First-principles data

- trigonal ordered Mg0.5Zn0.5S0.75Te0.25 [P3m1]: PBE0 computed largest energy gap near the Fermi level 1.794 eV, computed energy gap between occupied and unoccupied states 1.794 eV
- monoclinic Ta2WMo6 [C2/m], (100) surface plane, film 12.2 angstroms in thickness: DFT-r2SCAN DOS within ~0.2 eV of EF 0.624 states/eV per atom
- tetragonal WIr2In [P4/mmm], (110) surface plane, film 16.1 angstroms in thickness: DFT-r2SCAN work function Φ 4.66 eV
- orthorhombic YBO2Se [Cmc2_1], (100) surface plane, film 11.2 angstroms in thickness: DFT (LDA) computed Eg 2.57 eV; vs experiment: bulk YBO2Se (Cmc21): band gap = 3.45 eV (optical)
- orthorhombic KPbF2Br [Cmcm], (100) surface plane, film 8.9 angstroms in thickness: DFT-PBEsol γ_surf 0.31 J m-2
- hexagonal RhAl3 [P6_3/mmc], (0001) surface plane, film 3.9 angstroms in thickness: PBEsol+DMFT computed Eg 0.00 eV
- rhombohedral Al7P3As4 [R3m]: DFT-HSE06 computed largest energy gap near the Fermi level 2.062 eV, computed energy gap between occupied and unoccupied states 2.062 eV
- orthorhombic ordered MgAs0.5Sb1.5 [Cmc2_1]: DFT-PBEsol mean atomic volume 32.0 Å³/atom
- tetragonal U2N2Te [I4/mmm]: SevenNet-l3i5 (machine-learned potential) mean atomic volume 19.0 Å³/atom; vs experiment: volume = 19.73 Å³/atom (diffraction)
- HfTiAsP [P-6m2], Si substituting for As (next to 6 Hf), 25% Si: DFT-r2SCAN DOS within ~0.4 eV of EF 0.424 states/eV per atom
- LaIrGeN, (100)-oriented slab, about 10 Å thick, orientation given in the ordered crystal's axes, with ruthenium in place of the outermost iridium: DFT-HSE06 DOS within ~0.2 eV of EF 0.291 states/eV per atom
- LiAgGa2S4 [I-42m], Sn substituting for Ga, 1 in 8: DFT-HSE06 computed largest energy gap near the Fermi level 1.206 eV, computed energy gap between occupied and unoccupied states 0.000 eV
- orthorhombic Ba2LaPd4Sn3 [C222], substitutional Ca on the Ba site (Ca_{Ba}), 1 of 6 replaced: r2SCAN+SOC (remark: doubtful: it includes the strain energy of another functional's geometry) substitution energy E_sub 0.26 eV
- BaRh2GeP, (100)-oriented slab, thickness ~8 Å, Co replacing the outermost Rh atoms: DFT-HSE06 DOS within ~0.2 eV of EF 0.255 states/eV per atom
- tetragonal YRh2As2 [P4/nmm], (100) surface plane, film 8.3 angstroms in thickness: DFT (LDA) (remark: doubtful: it includes the strain energy of another functional's geometry) γ_surf 1.32 J m-2
- cubic VRuRhZn [F-43m]: r2SCAN+SOC mean atomic volume 13.2 Å³/atom